First-principles data

GaAlO3 [R-3], Sn substituting for Ga, 1 in 8 by DFT-PBEsol → unit-cell edge length a 4.937 Å, lattice constant c 13.37 Å, mean distance between the dopant and its 6 nearest neighbours 2.172 Å, volume change per atom 2.935 %
triclinic Al5 In1 P6 [#1], Sn-for-Al substitution (SnAl) (site 1 of 5), on 1 of 10 sublattice sites by DFT-PBE → unit-cell edge length a 3.979 Å, cell parameter along the b axis 6.454 Å, lattice constant c 10.55 Å, mean distance between the dopant and its 4 nearest neighbours 2.606 Å, volume change per atom 2.416 %
rhombohedral Hg1 S1 Se1 Zn1 [#160] by DFT-PBEsol → unit-cell edge length a 4.066 Å, lattice constant c 19.92 Å, mass per unit volume 6.585 g/cm^3, mean nearest-neighbor separation 2.402 Å, minimum atomic pair distance r<sub>min</sub> 2.306 Å
tetragonal Nd1 Rh2 Si2 [#139] by DFT-PBEsol → unit-cell edge length a 4.058 Å, lattice constant c 10.09 Å, mass per unit volume 8.125 g/cm^3, mean nearest-neighbor separation 2.539 Å, minimum atomic pair distance r<sub>min</sub> 2.391 Å; vs expt.: a = 4.049, c = 10.12 Å (diffraction)
TaC, (11-20) film, about 8 Å thick by DFT-PBE → unit-cell edge length a 2.878 Å, cell parameter along the b axis 5.291 Å, mean nearest-neighbor separation 2.155 Å, out-of-plane distance between the outermost atoms 5.852 Å
trigonal Cd1 S1 Se1 Zn1 [#156] by DFT-PBE → unit-cell edge length a 4.092 Å, lattice constant c 6.835 Å, mass per unit volume 4.839 g/cm^3, mean nearest-neighbor separation 2.487 Å, minimum atomic pair distance r<sub>min</sub> 2.457 Å
trigonal S1 Se3 Ta1 W1 [#156], Bi-for-Se substitution (BiSe) (site 2 of 3), on 1 of 12 sublattice sites by PBE+D3(BJ) → unit-cell edge length a 3.283 Å, lattice constant c 12.95 Å, mean distance between the dopant and its 3 nearest neighbours 3.027 Å, volume change per atom 1.213 %
rhombohedral Cd3 Hg1 Te4 [#160], P-for-Te substitution (PTe) (site 1 of 4), on 1 of 16 sublattice sites by DFT-PBE → unit-cell edge length a 4.651 Å, lattice constant c 45.79 Å, mean distance between the dopant and its 4 nearest neighbours 2.543 Å, volume change per atom -2.281 %
trigonal Ge2 In1 Sb1 Te5 [#156], Bi-for-Te substitution (BiTe) (site 3 of 5), on 1 of 20 sublattice sites by r2SCAN+rVV10 → unit-cell edge length a 4.214 Å, lattice constant c 17.42 Å, mean distance between the dopant and its 6 nearest neighbours 3.102 Å, volume change per atom 0.164 %
trigonal Ga1 In5 P5 Sb1 [#156], Se-for-P substitution (SeP) (site 3 of 5), x_Se = 20% by DFT-PBE → unit-cell edge length a 4.315 Å, lattice constant c 21.18 Å, mean distance between the dopant and its 4 nearest neighbours 2.768 Å, volume change per atom 5.192 %
WGeSi [Cmcm], Sn substituting for Si, 1 in 12 by DFT-PBE → unit-cell edge length a 4.677 Å, cell parameter along the b axis 8.139 Å, lattice constant c 4.672 Å, mean distance between the dopant and its 10 nearest neighbours 2.778 Å, volume change per atom 1.812 %
tetragonal Co2 Fe3 Ni1 [#123] by DFT-PBE → unit-cell edge length a 2.873 Å, lattice constant c 8.365 Å, mass per unit volume 8.276 g/cm^3, mean nearest-neighbor separation 2.458 Å, minimum atomic pair distance r<sub>min</sub> 2.452 Å
η2-AlCu [C2/m], Sn substituting for Al (next to 6 Al and 6 Cu), 1 in 15 by DFT-PBEsol → unit-cell edge length a 12.04 Å, cell parameter along the b axis 4.080 Å, lattice constant c 6.893 Å, mean distance between the dopant and its 12 nearest neighbours 2.772 Å, volume change per atom 2.145 %
rhombohedral Ag1 Co1 [#166] by DFT-PBEsol → unit-cell edge length a 2.670 Å, lattice constant c 13.32 Å, mass per unit volume 10.10 g/cm^3, mean nearest-neighbor separation 2.670 Å, minimum atomic pair distance r<sub>min</sub> 2.670 Å
rhombohedral WS<sub>2</sub>, Sb-for-S substitution (SbS) (site 1 of 2), x_Sb = 4.17% by PBE+D3(BJ) → unit-cell edge length a 3.175 Å, lattice constant c 18.09 Å, mean distance between the dopant and its 3 nearest neighbours 2.727 Å, volume change per atom 0.942 %
Al1 Sc3, (111)-oriented slab, roughly 10 angstroms thick by DFT-PBEsol → unit-cell edge length a 6.184 Å, mean nearest-neighbor separation 3.012 Å, out-of-plane distance between the outermost atoms 7.646 Å